First-principles data

Au$_{2}$LiSi in Fm$\bar{3}$m by r2SCAN+rVV10 -> volume 14.9 Å³/atom
BeZn4SSe4 in R3m by DFT (r2SCAN) -> volume 21.0 Å³/atom
CuHg2InSe4 in I-4, -0.5% biaxial strain in the (001) plane by HISS -> volume 26.4 Å³/atom
Nb$_{2}$TaLiO$_{8}$ in Cm by DFT (PBEsol) -> volume 13.3 Å³/atom
SnHgAg$_{2}$S$_{4}$ in I$\bar{4}$2m by B1WC -> volume 23.9 Å³/atom
SiC (carborundum) in P3m1, uniaxial [11$\bar{2}$0] strain of -1.5% by hybrid DFT (HSE06) -> volume 10.2 Å³/atom [experimental value: unstrained SiC (R3m): volume 10.35 Å³/atom (diffraction)]
CdCu$_{2}$SiTe$_{3}$Se in Cm by DFT (PBEsol) -> volume 25.9 Å³/atom
Pb2CdS2Se in P-3m1, at 2 GPa by DFT (r2SCAN) -> volume 24.5 Å³/atom
NiSi$_{2}$ (nickel disilicide) in Fm$\bar{3}$m, (001) biaxial strain, ε = +2% by GFN1-xTB (tight binding) -> volume 15.0 Å³/atom [experimental value: unstrained NiSi2 (Fm-3m): volume 13.17 Å³/atom (diffraction)]
Ba2LaRuO6 in R-3, +1.5% biaxial strain in the (0001) plane by DFT (r2SCAN) (remark: not the ground state) -> volume 15.9 Å³/atom [experimental value: unstrained Ba2LaRuO6 (P-1): volume 15.59 Å³/atom (diffraction)]
AlTe (aluminium monotelluride) in Fm$\bar{3}$m by PET-OMat-S (machine-learned potential) -> volume 25.1 Å³/atom
LuSe$_{2}$ in C2/m by optB88-vdW -> volume 25.5 Å³/atom
Pt$_{2}$RhMo$_{3}$ in P4/mmm by TM -> volume 14.8 Å³/atom
Mg$_{2}$SrAs$_{2}$ in P$\bar{3}$m1 by DFT (PBEsol) -> volume 24.6 Å³/atom
HfK$_{2}$H$_{6}$ in P$\bar{6}$2m by hybrid DFT (HSE06) -> volume 12.6 Å³/atom
Al$_{4}$Hg$_{3}$InZn$_{4}$ in I4mm by optPBE-vdW -> volume 20.2 Å³/atom
Sr$_{2}$SnO$_{4}$ (distrontium stannate) in Cmce, at p = 10 GPa by DFT (PBEsol) -> volume 13.7 Å³/atom
PNSe in I212121 by MACE-MPA-0 (machine-learned potential) -> volume 20.1 Å³/atom
GeSi3 in I-42d, -1.5% uniaxial strain along [100] by LC-ωPBE -> volume 19.9 Å³/atom
BeSrBaAs$_{2}$ in Cmc2$_{1}$ by DFT (r2SCAN) -> volume 29.0 Å³/atom
ZnCoSb in F$\bar{4}$3m by DFT (r2SCAN) -> volume 16.6 Å³/atom
SnO$_{2}$ (tin(IV) oxide) in Pbca by hybrid DFT (HSE06) -> volume 10.8 Å³/atom [experimental value: SnO2 (P42/mnm): volume 11.92 Å³/atom (diffraction)]
IrRuMnNb in F$\bar{4}$3m, (111) biaxial strain, ε = +1% by DFT (PBEsol) -> volume 14.8 Å³/atom
Pt$_{3}$SiGe in Cmcm by DFT (r2SCAN) -> volume 15.6 Å³/atom
Al$_{3}$Ta$_{5}$ZrC$_{3}$ in Cm by PET-MAD-S 1.6 (machine-learned potential) -> volume 14.7 Å³/atom
Nb4Rh4Ga2BiSb in I-4 by hybrid DFT (HSE06) -> volume 18.6 Å³/atom
YPt2Al3 in P6/mmm by DFT (PBEsol) -> volume 17.2 Å³/atom
Ag2CdSiSe4 in I-42m by DFT (PBEsol) -> volume 25.0 Å³/atom
SnRhZrLi in F$\bar{4}$3m, (001) biaxial strain, ε = -0.75% by DFT (r2SCAN) -> volume 16.6 Å³/atom
AuV$_{4}$SiC$_{2}$ in P$\bar{6}$m2 by r2SCAN+SOC -> volume 11.8 Å³/atom
AlN (aluminium nitride) in F$\bar{4}$3m, (001) biaxial strain, ε = -1% by TM -> volume 10.3 Å³/atom [experimental value: unstrained AlN (P63mc): volume 10.43 Å³/atom (diffraction)]
LiSr2AgO4 in P4/mmm, +3% uniaxial strain along [001] by hybrid DFT (HSE06) -> volume 14.1 Å³/atom